{"compound": "Be2Zn5S5Se2", "space_group": "R3m, rhombohedral", "method": "DFT-PBEsol", "calculated E_g (direct) [eV]": 1.894}
{"compound": "HfSn3S4Se4", "space_group": "Pm, monoclinic", "method": "DFT-HSE06", "calculated E_g (direct) [eV]": 1.179}
{"compound": "K2CN2", "space_group": "I4/mmm, tetragonal", "method": "DFT-PBEsol", "calculated E_g (direct) [eV]": 2.315}
{"compound": "gallium bromide GaBr2", "space_group": "C2/m, monoclinic", "system": "at a pressure of 1.5 GPa", "method": "DFT-HSE06", "calculated E_g (direct) [eV]": 3.430, "orientationally averaged effective hole mass (harmonic average) [m₀]": 0.826, "median optical transition energy [eV]": 7.759}
{"compound": "Ba4PBiS", "space_group": "I4mm", "method": "DFT-r2SCAN", "calculated E_g (direct) [eV]": 0.962}
{"compound": "Sb2Se2Te", "space_group": "R-3m", "system": "at 1 GPa", "method": "optB88-vdW", "calculated E_g (direct) [eV]": 0.148}
{"compound": "ordered Ag2Sn0.5Ge0.5SeTe2", "space_group": "Cm, monoclinic", "method": "DFT-HSE06", "calculated E_g (direct) [eV]": 0.598}
{"compound": "Rb2TeCl4Br2", "space_group": "I4/mmm", "system": "+1.6% uniaxial strain along [110]", "method": "DFT-HSE06", "calculated E_g (direct) [eV]": 3.332, "orientationally averaged effective hole mass (harmonic average) [m₀]": 1.367}
{"compound": "C12H6N2O2S", "space_group": "P21/c, monoclinic", "system": "at a pressure of 4 GPa", "method": "rVV10", "calculated E_g (direct) [eV]": 1.927}
{"compound": "SO2", "space_group": "Fm-3m, cubic", "method": "HSE06+D3(BJ)", "calculated E_g (direct) [eV]": 1.636}
{"compound": "lutetium molybdenum nitride LuMoN3", "space_group": "Ama2, orthorhombic", "method": "WC", "calculated E_g (direct) [eV]": 1.311}
{"compound": "lead telluride PbTe2", "space_group": "Pa-3, cubic", "method": "DFT (LDA)", "calculated E_g (direct) [eV]": 0.518}
{"compound": "B20 RuGe", "space_group": "P213, cubic", "system": "under uniaxial strain of +1.5% in the [001] direction, other dimensions fixed", "measured": "unstrained RuGe (B20 cubic, P213): band gap = 0.15 eV (ceramic, electrical resistivity)", "method": "r2SCAN0", "remark": "doubtful", "calculated E_g (direct) [eV]": 1.459}
{"compound": "perfluoronaphthalene (C10F8)", "method": "DSH", "calculated E_g (direct) [eV]": 5.969}
{"compound": "diamond cubic Si", "measured": "smallest direct gap = 3.4 eV (diamond, approximate)", "method": "SCC-DFTB (tight binding)", "calculated E_g (direct) [eV]": 1.268}
{"compound": "TeO3", "space_group": "R-3c, rhombohedral", "system": "uniaxially strained by -0.8% along [0001]", "method": "DFT-PBEsol", "calculated E_g (direct) [eV]": 1.450}